DFT results

When VCu$_{2}$NaS$_{4}$ (P$\bar{4}$2m, #111) (uniaxial [110] strain of +1.2%) is calculated with HSE06 (remark: doubtful), the orientationally averaged effective hole mass (harmonic average) is 0.765 mₑ.
When SnV2S5Te (P3m1) (+1.5% biaxial strain in the (0001) plane, other dimensions held) is calculated with vdW-DF2, the net spin moment is 0.2 Bohr magnetons per atom.
We ran rMS-RPBEl on TaMn2Ga (P4/mmm) and found that its ΔH$_{f}$ is -0.2 eV per atom.
When Sr2YO3 (P-3m1) (P-3m1 order with 17% unlike pairs) is calculated with PBEsol, the c$_{33}$ is 204.6 GPa, the c$_{44}$ is 77.44 GPa, the highest phonon frequency at q = 0 for the cell used in the calculation is 432.0 cm⁻¹, the total energy minus that of the P$\bar{3}$m1 configuration in which 33% of pairs are unlike is 13.01 meV atom⁻¹, the Poisson's ratio (Hill) is 0.243 and the polycrystalline P-wave velocity is 6.025 km s⁻¹.
When TiSe$_{5}$ (Cmcm, #63) (+2.4% biaxial strain in (010), no Poisson relaxation) is calculated with LDA, the computed electronic band gap is 0.0 eV.
When URuGa5 (P4/mmm, no. 123) is calculated with r²SCAN, the density of states within about 0.4 eV of the Fermi energy is 0.638 states/eV per atom and the largest local spin magnetic moment μ$_{spin}$ is 2.212 μ_B.
When Sr$_{2}$GeO$_{2}$Se$_{2}$ (C2/m, #12) is calculated with HSE06, the computed electronic band gap is 2.5 eV.
When Ta$_{2}$Li$_{2}$SeTe$_{3}$ (P3m1, #156) is calculated with PBEsol, the volume is 21 Å³/atom.
When SnMgAg$_{2}$S$_{4}$ (Ama2, #40) is calculated with PBEsol, the volume is 23 Å³/atom.
When molybdenum phosphide (P6$_{3}$/mmc, #194) (biaxial ε$_{∥}$ = +1%, (0001) plane) is calculated with PET-OMat-S (machine-learned potential), the lowest ω$_{opt}$(Γ) (< 0 if imaginary) is 161.0 cm⁻¹.
We ran AM05 on Ru$_{4}$YSi$_{6}$ (I$\bar{4}$2m, #121) and found that its density of states within about 0.4 eV of the Fermi energy is 0.377 states/eV per atom.
When InNi$_{2}$U$_{2}$ (P4/mbm, #127) (biaxial ε$_{∥}$ = +0.8%, (001) plane) is calculated with PBEsol, the volume is 18 Å³/atom.
We ran r²SCAN+rVV10 on TiCl2 (Fmm2) (+0.5% biaxial strain in the (010) plane) and found that its computed direct band gap is 1.046 eV.
When Sn$_{3}$GeSe$_{4}$ (R3m, #160) (uniaxial [0001] strain of +1%) is calculated with r²SCAN, the computed electronic band gap is 0.2 eV.
We ran MS1 on FeKF$_{6}$ (R$\bar{3}$, #148) (remark: doubtful) and found that its average electron effective mass is 6.82 mₑ.
When 4H-GeC (P63mc) (-4.5% uniaxial strain along [0001], other dimensions held) is calculated with evGW@r²SCAN, the computed electronic band gap is 2.7 eV.
When Au$_{3}$Sc$_{2}$Y (P4/mmm, #123) is calculated with HSE06 (remark: doubtful: it includes the strain energy of another functional's geometry), the ΔH$_{f}$ is -0.9 eV per atom.
We ran PET-OMat-S (machine-learned potential) on alpha-cristobalite silica and found that its volume is 15 Å³/atom. In the lab, it shows a volume of 14.11 Å³/atom (10 K, diffraction).
We ran HSE12s on Pd$_{2}$Pt$_{2}$Ca$_{2}$P$_{3}$ (I$\bar{4}$m2, #119) and found that its computed electronic band gap is 0.0 eV.
When W$_{2}$NbGe$_{2}$Si$_{4}$ (Fmm2, #42) (uniaxial [010] strain of -1.5%) is calculated with PBEsol, the density of states within about 0.2 eV of the Fermi energy is 0.284 states/eV per atom, the strain energy is 4.386 meV atom⁻¹ and the applied uniaxial stress (σ > 0 for tension) is -6.759 GPa.
We ran LDA on ZrPbN$_{2}$ (R$\bar{3}$m, #166) and found that its bulk modulus B$_{0}$ is 172 GPa.
We ran HSE06 on RbCuZnS2 (Cmme) and found that its computed direct band gap is 3.369 eV.
When Ti3NbAlCo (Amm2) is calculated with PET-OMat-S (machine-learned potential), the volume is 16 Å³/atom.
We ran PBEsol+SOC on ZnPt$_{4}$Fe (P4/mmm, #123) and found that its density of states within about 0.2 eV of the Fermi energy is 0.646 states/eV per atom, its largest local spin magnetic moment μ$_{spin}$ is 2.880 μ_B and its magnitude of the largest atomic orbital magnetic moment is 0.051 μ_B.
When AgCo$_{7}$Ta$_{4}$ (R$\bar{3}$m, #166) (uniaxial [1$\bar{1}$00] strain of -3%) is calculated with MACE-MPA-0 (machine-learned potential), the strain energy is 8.757 meV atom⁻¹ and the applied uniaxial stress (σ > 0 for tension) is -7.003 GPa.
When In$_{2}$Ni$_{4}$Au$_{3}$ (C2/m, #12) (biaxial ε$_{∥}$ = -2%, (001) plane) is calculated with r²SCAN+SOC, the computed electronic band gap is 0.0 eV.
When Bi$_{2}$RuZr$_{3}$Hf$_{3}$ (P$\bar{6}$2m, #189) is calculated with MGGAC, the density of states within about 0.2 eV of the Fermi energy is 0.843 states/eV per atom.
When Bi$_{3}$Hg$_{4}$Rb (P4/mmm, #123) is calculated with MN12-L, the computed electronic band gap is 0.0 eV.
We ran r²SCAN on Zn$_{2}$Cd$_{5}$S$_{6}$Se (R3m, #160) (uniaxial [0001] strain of -3%) and found that its orientationally averaged effective hole mass (harmonic average) is 0.537 mₑ, its strain energy is 5.714 meV atom⁻¹ and its applied uniaxial stress (σ > 0 for tension) is -2.342 GPa.
We ran HSE06 on GaNi2Al (Fm-3m) and found that its computed electronic band gap is 0.0 eV.
When BaMgAg2V2O8 (P-3) is calculated with HSE06, the computed direct band gap is 4.660 eV.
We ran PBEsol on CrTaTi$_{4}$Ge$_{4}$ (P3m1, #156) and found that its ΔH$_{f}$ is 0.1 eV per atom.